Calculated properties

formula  space group  case  theory  result  measured
Chevrel-phase Mo3S4  -  NSP calculation  DFT (r2SCAN)  calculated band-gap energy 0.00 eV  Mo3S4 (Mo6PbS8 type, R-3): band gap = 0 eV (a metal, no gap)
arsenic dioxide (AsO2)  Pna2_1, no. 33  -  r2SCAN+rVV10  V/N 10.4 Å^3/atom  AsO2 (Pnma): volume = 13.63 Å³/atom (diffraction)
Dy14In2O23(O2)  P1, no. 1  (3-11)-oriented surface  DFT (r2SCAN)  E_surf 1.04 J m-2  -
CsScTeSe  C2/c  -  hybrid DFT (HSE06)  calculated minimum direct energy gap 2.76 eV; calculated band gap including spin-orbit coupling 2.68 eV  -
Lu17Al15O48  R-3, no. 148  -  DFT (r2SCAN)  E_f -3.59 eV atom⁻¹  -
Na6O(SO4)2  Fm-3m, no. 225  -  DFT (r2SCAN)  D_calc 2.57 g/cm3; energy above the convex hull of competing phases -13 meV atom⁻¹; energy of cohesion 4.11 eV atom⁻¹  -
Cs4Fe5Ge4Si3O24  P-1, no. 2  -  r2SCAN+U  E_f -2.13 eV atom⁻¹  -
Ga2Si3O9  P-1, no. 2  -  DFT (r2SCAN)  V/N 8.5 Å^3/atom  -
Sc2Ti2O7(13-1) surface  C2/m, no. 12  -  DFT (r2SCAN)  E_surf 1.16 J m-2  -
molybdic oxide (MoO3)  Cc, no. 9  (110)-oriented surface  DFT (r2SCAN)  E_surf 0.36 J m-2  -
AgIn27As27I  R3, no. 146  -  HSEsol  calculated band-gap energy 0.44 eV  -
Ta3MoNi2N  Fd-3m  (110) surface, no spin  DFT (r2SCAN)  E_surf 3.07 J m-2  -
HfAu9  C2/m, no. 12  -  DFT (r2SCAN)  D_calc 18.25 g/cm3; energy above the convex hull of competing phases 19 meV atom⁻¹; energy of cohesion 3.91 eV atom⁻¹; DOS at the Fermi level 0.34 per eV per atom  -
Mg4As2Te  Fd-3m, no. 227  -  hybrid DFT (HSE06)  calculated minimum direct energy gap 1.87 eV; calculated band gap including spin-orbit coupling 1.76 eV  -
Ba4Mo3Se7  Fm-3m  -  DFT (r2SCAN)  V/N 29.6 Å^3/atom  -
W2NiPt3  Pmma, no. 51  neutral Ni vacancy, μ_Ni at the Ni-rich limit  DFT (r2SCAN)  ΔEf 1.83 eV  -
Al7Te10  R32  -  r2SCAN+rVV10  V/N 32.1 Å^3/atom  -
Sc3Hf4N8  R-3m, no. 166  -  DFT (r2SCAN)  elastic shear modulus 164 GPa; Young's modulus (Y) 393 GPa  -
Pt5AlSi  P4/mmm  -  DFT-PBEsol  calculated band-gap energy 0.00 eV  -
Ba2CaSnTe4  Pmc2_1, no. 26  interstitial H atom  the study of a defect (r2SCAN, against HSE06's band edges)  ΔHf of the defect at EF = E_VBM + Eg/2 in its most favorable growth limit 1.33 eV  -
Co3Rh4Ge  I4/mmm  (312) surface  DFT (r2SCAN)  E_surf 1.99 J m-2  -
Ra2MgMoO6  Fm-3m, no. 225  -  DFT (r2SCAN)  E_f -2.80 eV atom⁻¹  -
tantalum borate (TaBO4)  I4_1/amd, no. 141  -  DFT (r2SCAN)  E_f -2.93 eV atom⁻¹  -
AuGaO2  R-3m, no. 166  -  hybrid DFT (HSE06)  calculated band-gap energy 1.02 eV  -